Simulation summary

crystal; space group; case; lab value; functional; remark; result
NbW₃O₈; Cmmm; -; -; PBE; -; near-Fermi-level density of states (DOS, window half-width ≈ 0.4 eV) 0.325 states/eV per atom
HgZn₂SeTe₂; P3m1; -1.2% biaxial strain parallel to (0001); -; Stillinger-Weber (force field); -; lowest zone-center optical phonon frequency (negative if imaginary) 41.74 cm-1
Nb₂P₅; Pnma; -0.5% biaxial strain parallel to (001); Nb2P5 (orthorhombic high-pressure phase, quenched, Pnma): a = 16.727, b = 3.345, c = 7.909 Å (single crystal, 150 K, Pnma setting, single-crystal X-ray diffraction, on the paper's own axes); PBE; -; "unit-cell parameter a 16.74 Å; unit-cell parameter b 3.340 Å; c-axis lattice parameter 7.954 Å; volumetric mass density 5.089 g/cm3; average distance from each atom to its closest neighbor 2.406 Å; shortest Nb–X distance (X in the first shell) 2.492 Å"
Ta₄BC; P4/mcc; -; -; MS2; -; near-Fermi-level density of states (DOS, window half-width ≈ 0.4 eV) 0.423 states/eV per atom
Zr₄WC₅; R-3m; uniaxial ε_[0001] = +2.4%, ε_⊥ = 0; -; PBEsol; -; theoretical energy gap 0.00 eV
Sc6GaAlC2; P4/mmm; -; -; r²SCAN; doubtful; near-Fermi-level density of states (DOS, window half-width ≈ 0.2 eV) 0.122 states/eV per atom
Ca₄SnBi; P4mm; -; -; r²SCAN; -; E_form -0.75 eV per atom
L12 Ni₃Mn; -; -; ordered moment 3.2 μB (for Mn, ordered alloy); LDA; -; "near-Fermi-level density of states (DOS, window half-width ≈ 0.2 eV) 1.256 states/eV per atom; spin polarisation in the vicinity of the Fermi level 11.88 %; largest local magnetic moment (spin contribution) 2.948 Bohr magnetons"
Al₃AsSb₂; P3m1; -2% biaxial strain parallel to (10-10); -; PBEsol; -; "c-axis lattice parameter 10.21 Å; volumetric mass density 4.180 g/cm3; average distance from each atom to its closest neighbor 2.539 Å; shortest Sb–X distance (X in the first shell) 2.608 Å; longest Sb bond length in the first coordination shell 2.632 Å; ε_zz (z normal to the (10-10) plane) 1.464 %"
TiCo₄Al; F-43m; -; -; r²SCAN+rVV10; doubtful: it includes the strain energy of another functional's geometry; E_form -0.15 eV per atom
CoNiSi₄; R-3m; +2% equibiaxial strain in (0001), other strain components zero; -; r²SCAN; -; "near-Fermi-level density of states (DOS, window half-width ≈ 0.2 eV) 0.177 states/eV per atom; energy difference ΔE with respect to the unstrained lattice 13.45 meV per atom; average in-plane stress (σ_xx + σ_yy)/2 (tensile > 0) 8.242 GPa"
1T-platinum diselenide; -; -; volume 20.18 Å³/atom (diffraction); PBE+D3(BJ); -; atomic volume 19.8 A^3/atom
HfTiZr₂O₈; P-42m; -2% [001] uniaxial strain; -; PET-OMAD-S (machine-learned potential); -; atomic volume 10.6 A^3/atom
GaAl₄P₅; Imm2; -; -; SCAN; -; theoretical energy gap 1.91 eV
SrPbTi₂O₆; Imm2; +3% [001] uniaxial strain; -; PBE; -; "unit-cell parameter a 5.664 Å; unit-cell parameter b 7.751 Å; c-axis lattice parameter 5.892 Å; volumetric mass density 6.247 g/cm3; average distance from each atom to its closest neighbor 1.999 Å; shortest Pb–X distance (X in the first shell) 2.486 Å"
HfZrTi₂N₄; Cm; -; -; PET-MAD-S 1.6 (machine-learned potential); -; atomic volume 10.8 A^3/atom
PbMnPtO₄; Pbam; -; -; PBE+U; -; net magnetization 0.00 μ_B/atom
CsPbSnI₅; Fmmm; uniaxial ε_[010] = +1%, ε_⊥ = 0; -; PBE; -; "energy difference ΔE with respect to the unstrained lattice 0.297 meV per atom; σ (uniaxial, tension positive) 0.225 GPa"
RuCoPdNi; Pmmm; -3% biaxial strain parallel to (001); -; PBEsol; -; net magnetization 0.91 μ_B/atom
carbon (C); Fd-3m; -; shear modulus 536 GPa (diamond, isotropic-solid value), Young's modulus 1141 GPa (diamond, indenter tip), C11 1076 GPa (diamond, single crystal, 293 K, ultrasonic), C12 125 GPa (cubic, single crystal), C44 576.8 GPa (diamond structure), Poisson's ratio 0.068 (diamond, isotropic-solid value); PET-MAD-S 1.6 (machine-learned potential); -; "Hill-averaged shear modulus G_H 487.7 GPa; Hill Young's modulus E_H 1050 GPa; elastic stiffness c11 1001 GPa; elastic stiffness c12 119.1 GPa; elastic stiffness c44 521.5 GPa; ν_H 0.076"
Ba2ScNbO6; P4/mmm; -; -; HSE06; -; theoretical energy gap 1.67 eV
CoIrSi₄; R-3m; -; -; PET-OMat-S (machine-learned potential); -; "elastic stiffness c44 56.90 GPa; ν_H 0.355; polycrystalline longitudinal elastic wave velocity v_l 5.731 km s⁻¹; v_t (polycrystal) 2.715 km s⁻¹; Θ_D (elastic) 374.9 K"
GeSi₄C; Imm2; +2% [001] uniaxial strain; -; r²SCAN; -; near-Fermi-level density of states (DOS, window half-width ≈ 0.2 eV) 0.031 states/eV per atom
C15 TaCo2; Fd-3m; +3.6% uniaxial strain along [001], other dimensions held; -; PBE; -; "average distance from each atom to its closest neighbor 2.520 Å; shortest Co–X distance (X in the first shell) 2.380 Å; longest Co bond length in the first coordination shell 2.424 Å"